Computed values

According to r2SCAN+rVV10, Lu2NCl3 (C2/m) has a heat of formation of -2.45 eV/atom.
According to r2SCAN, Ba3YZn4 (P4/mmm) has a heat of formation of -0.19 eV/atom.
According to r2SCAN, Ta3AuC2 (P63/mmc) has a heat of formation of -0.54 eV/atom.
According to r2SCAN, Li2AgRhCl6 (R3) has a heat of formation of -1.29 eV/atom.
At the r2SCAN+rVV10 level, Cs2LiRuI6 (P-3m1) shows a heat of formation of -1.05 eV/atom.
At the r2SCAN+U level, Cr2Ti6O15 (P-1) shows a heat of formation of -3.08 eV/atom.
At the r2SCAN level, Fe5ZnAl2 (I4/mmm) shows a heat of formation of -0.06 eV/atom.
Measurements on GaI3 (P21/c) find a formation enthalpy of -239 kJ/mol, or -0.619 eV per atom (at 298 K). At the r2SCAN+rVV10 level, gallium triiodide (P21/c) shows a heat of formation of -0.54 eV/atom.
At the r2SCAN level, LiEu2Ge3 (Pnnm) shows a heat of formation of -0.70 eV/atom.
According to r2SCAN+rVV10, Y4SiBiSe2 (P2/m) has a heat of formation of -1.55 eV/atom.
According to r2SCAN, Ba2PdPt2 (Immm) has a heat of formation of -0.79 eV/atom.
At the r2SCAN level, La2NiGe (P21/m) shows a heat of formation of -0.61 eV/atom.
According to r2SCAN+rVV10, SrCd5Cl12 (C2/m) has a heat of formation of -1.65 eV/atom.
At the r2SCAN+rVV10 level, Cs3HF2 (I4/mmm) shows a heat of formation of -2.04 eV/atom.
According to r2SCAN+U, Sr2Co(PO4)2 (P21/c) has a heat of formation of -2.85 eV/atom.
At the r2SCAN+rVV10 level, Ba3NpS6 (R-3c) shows a heat of formation of -2.00 eV/atom.
At the r2SCAN level, Hf2NbNi (P4/mmm) shows a heat of formation of -0.15 eV/atom.
According to r2SCAN, MgAgGa (P-62m) has a heat of formation of -0.16 eV/atom.
Experimentally, KAlH4 (Pnma) has a formation enthalpy of -183.7 kJ/mol (single crystal, 298 K). According to r2SCAN, α-potassium alanate has a heat of formation of -0.27 eV/atom.
According to r2SCAN, Ba2Ir2Sn2N (C2/m) has a heat of formation of -0.61 eV/atom.
According to r2SCAN, Ti2Zn2In (Cmmm) has a heat of formation of -0.24 eV/atom.
At the r2SCAN+rVV10 level, Rb4U3PuTe8 (R-3m) shows a heat of formation of -1.31 eV/atom.
According to r2SCAN, Li2TiOsO6 (R3) has a heat of formation of -2.13 eV/atom.
At the r2SCAN level, AcPaSi2O8 (I-4m2) shows a heat of formation of -3.41 eV/atom.
According to r2SCAN, LiMgF3 (R3c) has a heat of formation of -3.56 eV/atom.
According to r2SCAN, Rb2Li2PuO4 (C2/m) has a heat of formation of -2.33 eV/atom.
At the r2SCAN level, cesium sodium hexacyanoferrate(III) (P21/c) shows a heat of formation of -0.20 eV/atom.
According to r2SCAN, Zr2RhCu (Amm2) has a heat of formation of -0.51 eV/atom.
According to r2SCAN+rVV10, C10H8Cu3I3N2S (P-1) has a heat of formation of -0.03 eV/atom.
At the r2SCAN+rVV10 level, RbTc3Br10 (C2/m) shows a heat of formation of -0.74 eV/atom.
At the r2SCAN level, MgTi4Zn5 (P4/mmm) shows a heat of formation of -0.22 eV/atom.
According to r2SCAN+rVV10, Ra3MnThS6 (R-3c) has a heat of formation of -2.15 eV/atom.